## hexagonal CaHgGeSe3 (space group P-6)
TASK results
electron effective mass m*: 1.63 m_e

## trigonal Ge2As2Te5 (space group P-3m1), -1% strain applied along the [11-20] axis
rev-vdW-DF2 results
strain averaged over the two transverse directions: 0.308 %

## hexagonal LaAs (space group P6_3/mmc), wurtzite input cell
DFT-PBEsol results
total energy with respect to the NaCl-type structure: 279.1 meV/atom
Hill shear modulus: 11.97 GPa
Young's modulus (Voigt–Reuss–Hill average): 33.60 GPa

## δ-TiCu (space group P4/mmm)
PET-OMat-S (machine-learned potential) results
remark: doubtful: it relaxed to a cell whose proportions differ from the given one's by over 8%
average volume per atom: 14.4 Å^3/atom
experiment: volume = 14.08 Å³/atom (diffraction)

## wurtzite GaN (space group P6_3mc)
PBE0 results
computed band gap Eg: 3.51 eV
experiment: band gap = 3.5 eV (hexagonal, 0 K)

## LaScB6C6 (space group R3m)
DFT-PBEsol results
density of states N(E) averaged over approximately EF ± 0.4 eV: 0.240 states/eV per atom

## orthorhombic Zr2CSi (space group Pmmn)
DFT-PBEsol results
density of states N(E) averaged over approximately EF ± 0.2 eV: 0.268 states/eV per atom

## trigonal Nb2SnO6 (space group P-3m1), at 6 GPa
DFT-PBEsol results
average volume per atom: 10.9 Å^3/atom
experiment: Nb2SnO6 (C2/c) at ambient pressure: volume = 12.87 Å³/atom (diffraction)

## BiSb3S6, atomically thin sheet
DFT-PBEsol results
IP: 5.83 eV

## trigonal Bi4SeS (space group P-3m1)
DFT (LDA) results
computed band gap Eg: 0.00 eV

## K2SrH2Br2 (space group P4/mmm), at 8 GPa
HSE06@PBE results
computed minimum direct band gap: 3.760 eV

## Ag2TiWS6 (space group R3), on the lattice of Ag2HfWS6
rev-vdW-DF2 results
reciprocal of the direction-averaged inverse hole effective mass: 0.962 m_e